Simulation summary

Crystal & Space group & Case & Method & Volume per atom [A^3/atom] & expt. \\
\hline
NbTaHfC₃ & I4mm & - & MS-PBEl & 11.5 & - \\
VNbBr₆ & I4/mmm & - & DFT-HSE06 & 35.3 & - \\
ZnMgO₂ & P4/mmm & - & r2SCAN+rVV10 & 9.4 & - \\
Sb₄AlP₄As & I4̄m2 & - & DFT-r2SCAN & 26.8 & - \\
Al₂Sc₂GeO₈ & C2/m & - & DFT-r2SCAN & 10.5 & - \\
Bi₃SbSe₂Te₄ & Pm & - & r2SCAN+D3(BJ) & 32.5 & - \\
TaNb3As2P2 & Cm & - & DFT-PBEsol & 16.3 & - \\
Gd2S3-type scandium sesquioxide & - & - & DFT-r2SCAN & 10.3 & Sc2O3 (Ia-3): volume = 11.89 Å³/atom (296 K, diffraction) \\
TlSbF₄ & C2 & under biaxial strain of -1% in the (001) plane & DFT-HSE06 & 21.6 & unstrained TlSbF4 (P21/c): volume = 18.04 Å³/atom (diffraction) \\
Nb₃Si₂ & P4/mbm & - & DFT-HSE06 & 15.7 & - \\
SnRh & P6₃/mmc & - & HISS & 18.6 & SnRh (P213): volume = 16.92 Å³/atom (diffraction) \\
ZnHg₂MgS₄ & I4̄2m & - & DFT (LDA) & 22.5 & - \\
Zn₃HgSe₂Te₂ & R3m & uniaxial strain ε = -1% along [11̄00] & DFT-r2SCAN & 27.1 & - \\
GaAlCs₂F₈ & I4/mmm & - & DFT-PBEsol & 15.6 & - \\
PdPtTa₂ & Cmmm & under biaxial strain of +1.5% in the (001) plane & DFT-PBEsol & 16.2 & - \\
CuW₂ & P3̄m1 & - & EAM (force field) & 15.3 & - \\